Calculated properties

When Nb5Al2C3 (space group R-3m, no. 166) (under biaxial strain of +1.5% in the (0001) plane) is calculated with DFT-PBEsol, the volume per atom is 13.9 Å^3/atom.
When monoclinic dilithium sulfate (-1.5% uniaxial strain parallel to [010]) is calculated with MACE-MPA-0 (machine-learned potential), the volume per atom is 12.4 Å^3/atom. Measurements on unstrained Li2SO4 (P21/c) find a volume of 11.70 Å³/atom (diffraction).
We ran PBE+U on Ba6MnCo3O12 (space group C2, no. 5) and found that its volume per atom is 14.7 Å^3/atom.
When RuIr (space group P-6m2, no. 187) (under biaxial strain of -0.5% in the (10-10) plane) is calculated with DFT-PBE, the volume per atom is 14.0 Å^3/atom.
When PdNiSi2 (space group Pmn21, no. 31) is calculated with PET-OMat-S (machine-learned potential), the volume per atom is 13.6 Å^3/atom.
We ran PET-MAD-S 1.6 (machine-learned potential) on MgTi11Si8 (space group P4/m, no. 83) (under biaxial strain of -0.8% in the (001) plane) and found that its volume per atom is 15.2 Å^3/atom.
When MgSc2C2 (space group P-3m1, no. 164) is calculated with DFT-PBE, the volume per atom is 13.5 Å^3/atom.
When brownmillerite Sr2In2O5 (space group Ima2) is calculated with DFT-PBEsol, the volume per atom is 15.5 Å^3/atom. Measurements on it find a volume of 15.46 Å³/atom (diffraction).
We ran DFT-PBEsol on iridium monosilicide (IrSi) (space group Pm-3m, no. 221) and found that its volume per atom is 13.2 Å^3/atom. In experiments on IrSi (Pnma), the volume is 13.99 Å³/atom (diffraction).
When AuMn2NiO4 (space group Pmmm, no. 47) is calculated with MACE-MPA-0 (machine-learned potential), the volume per atom is 11.6 Å^3/atom.
When TiWO5 (space group Amm2, no. 38) (under biaxial strain of -1.2% in the (010) plane) is calculated with DFT-PBE, the volume per atom is 13.1 Å^3/atom.
When CrTaN2 (space group P4/mmm, no. 123) is calculated with AM05, the volume per atom is 9.6 Å^3/atom.
We ran DFT-PBEsol on cubic perovskite RbFeF3 (remark: not the ground state) and found that its volume per atom is 14.1 Å^3/atom.
We ran DFT-PBEsol on In2Ga3AlP6 (space group Cm) (-3% uniaxial strain along [010]) and found that its volume per atom is 21.5 Å^3/atom.
When IrCu3Al8 (space group C222) (+2% biaxial strain in the (001) plane) is calculated with MACE-MPA-0 (machine-learned potential), the volume per atom is 15.5 Å^3/atom.
When TaVN2 (space group P-6, no. 174) (+1.5% uniaxial strain parallel to [0001]) is calculated with rev-vdW-DF2, the volume per atom is 10.4 Å^3/atom.